First-principles data

Ag2PbTeS2 (110) surface in #44; r2SCAN+rVV10 (remark: perhaps lowered by a distortion); surface formation energy 0.31 J/m²
MoSCl in #216; r2SCAN+rVV10; cell volume per atom 19.0 Å³ per atom
La5Ge3N in #140; r2SCAN+rVV10; bulk modulus B0 45 GPa
wurtzite-derived Mg2SbN3; evGW0; calculated band gap 3.31 eV
BaPt2SnBi in #11; r2SCAN+rVV10; mass per unit volume 11.41 g/cm3; energy relative to competing phases -11 meV atom⁻¹; E_coh per atom 4.89 eV atom⁻¹; electronic density of states at the Fermi level N(EF) 0.44 per eV per atom
defect chalcopyrite CdAl2S4 (100) surface; r2SCAN meta-GGA; ionization potential (IP) 6.63 eV
Pd4Cu5Si in P-1; r2SCAN meta-GGA; cell volume per atom 12.9 Å³ per atom
sarcopside-type Ni3(PO4)2 in P21/c; r2SCAN+U+rVV10; calculated band gap 3.92 eV; vs experimental value: band gap 4.74 eV (powder, diffuse reflectance)